## MnV4N5 in Cmcm, orthorhombic
DFT-r2SCAN results
largest atomic moment: 3.06 μB
lead of parallel spins over the best other order: -109.2 meV per magnetic atom

## GdPd2Al3 in P6/mmm, hexagonal
DFT-PBE results
volume: 18 Å³/atom
measured: volume 17.60 Å³/atom (diffraction)

## TiTaCo in Fddd
DFT-PBE results
volume: 15 Å³/atom

## wurtzite CdS in P63mc, hexagonal
DFT-r2SCAN results
energy of formation: -0.8 eV/atom
measured: formation enthalpy -162 kJ/mol (α (hexagonal), 298 K)

## DyAu8In in P4/m, tetragonal
DFT-PBE results
energy of formation: -0.3 eV/atom

## CuIrS4 in P21/c, no spin
DFT-r2SCAN results
volume: 16 Å³/atom

## BiAl2AsO6 in P-1, triclinic
r²SCAN+rVV10 results
energy of formation: -2.3 eV/atom

## NiMn2VO6 in P1, triclinic
r²SCAN+rVV10 results
volume: 10 Å³/atom

## ReRu2B3 in I41md
DFT-r2SCAN results
volume: 10 Å³/atom

## Na2PtO3 in C2/m, monoclinic
r²SCAN+rVV10 results
net moment: 0.0 μB/atom

## CeScCo4 in F-43m
DFT-PBE results
shear modulus: 44.6 GPa
Young's modulus: 122 GPa

## Mg3BN3 in P63/mmc
r²SCANh results
theoretical least direct gap: 2.51 eV
density: 2.42 g/cm³
energy above competing phases: 20 meV/atom
measured: density 2.39 g/cm³ (hexagonal, Mg3BN3(I), low-pressure phase)

## YbBr2 in Pnma, orthorhombic
r²SCAN+rVV10 results
energy of formation: -2.1 eV/atom

## OH2SCl4 in P1, triclinic
r²SCAN+D3 results
energy of formation: -0.6 eV/atom

## GeMo2Si3N8 in P3m1
DFT-r2SCAN results
volume: 11 Å³/atom

## Rb3NiO2(O2)2 in C2/c, monoclinic
r²SCAN+U results
energy of formation: -1.1 eV/atom